With DFT (PBEsol), we obtain for TiSi3C4 (R3m) an elastic stiffness coefficient c13 of 84.06 GPa, an elastic stiffness coefficient c33 of 454.4 GPa, an elastic stiffness coefficient c44 of 31.90 GPa and a Hill-averaged Poisson ratio of 0.318.
With HSE06 hybrid DFT, we obtain for Fe4SrBaP2As2 (Amm2) an average DOS within approximately ±0.4 eV of the Fermi level of 0.318 states/eV per atom, a G_H of 59.97 GPa, an E_VRH of 147.6 GPa, a frequency of the highest optical mode at Γ in the computed cell of 432.8 1/cm, a Hill-averaged Poisson ratio of 0.231 and a polycrystalline longitudinal sound velocity of 5.241 km s⁻¹.
In the lab, HfSb2 (Pnnm) shows a volume of 24.00 Å³/atom (diffraction). Calculations on hafnium antimonide (HfSb2) (P4/nmm) with rMS-RPBEl yield an average volume per atom of 23.9 Å³ per atom.
In experiments on Ga0.6In0.4Sb (alloy, F-43m), the hole mass is 0.35 m_e (polycrystal, 300 K). Calculations on In2Ga3Sb5 (Imm2) with mTASK yield a hole effective mass (harmonic mean over directions) of 0.056 m0.
When unstrained C (diamond, Fd-3m) is measured, the refractive index is 2.42 (average index). Calculations on cubic diamond (C) (+2.4% uniaxial strain along [111], other dimensions held) with HSE06+BSE yield a refractive index n at 589 nm with electron-hole interaction of 2.529.
With DFT (PBEsol), we obtain for niobium molybdenum aluminum carbide (Nb3Mo3Al2C4) (P3m1) a minimum optical phonon frequency ω_min at the Γ point (imaginary modes negative) of 59.48 1/cm.
With BEEF-vdW, we obtain for the Sc-Pt-Zn compound ScPtZn (P-62m) an average volume per atom of 17.9 Å³ per atom.
Calculations on Ac4N2Se3 (C2/m) with DFT (PBEsol) yield a minimum optical phonon frequency ω_min at the Γ point (imaginary modes negative) of 53.88 1/cm.